Simulation summary

PET-OMAD-S (machine-learned potential) gives HfPd2Al (space group P63/mmc) a mean atomic volume of 16.5 Å³ per atom.

HISS+SOC gives the barium cobalt zinc nitride Ba2CoZnN (space group P4/mmm, tetragonal) a D(E) averaged from about 0.2 eV below to about 0.2 eV above EF of 0.476 states/eV per atom.

r2SCAN gives Ag4C2SO5 (space group Pm, monoclinic) a CBM effective mass of 1.16 m_0.

HSEsol predicts that Lu4SnC2Bi (space group P-6m2, hexagonal) (remark: without LO-TO splitting) has a highest Γ-point phonon frequency of 522 cm-1.

vdW-DF3-opt2 predicts that ordered RbAgSe0.5Te0.5 (space group P-6m2, hexagonal) (ε_biax = -2% in the (10-10) plane) has a computed Eg of 0.00 eV.

MACE-MPA-0+D3(BJ) (machine-learned potential) gives ordered SiSbTe1.5Se1.5 (space group P1, triclinic) a mean atomic volume of 28.8 Å³ per atom.

PET-OMat-S (machine-learned potential) gives zinc-blende indium nitride (at 2.5 gigapascals) (remark: without LO-TO splitting) a highest Γ-point phonon frequency of 448 cm-1. Experiment gives InN (F-43m) a highest zone-centre phonon of 457 cm⁻¹ (film, Raman scattering).

PBEsol predicts that In4AlN2Sb3 (space group R3m) (on the lattice of In4AlN2As3) (remark: doubtful) has a D(E) averaged from about 0.2 eV below to about 0.2 eV above EF of 0.259 states/eV per atom.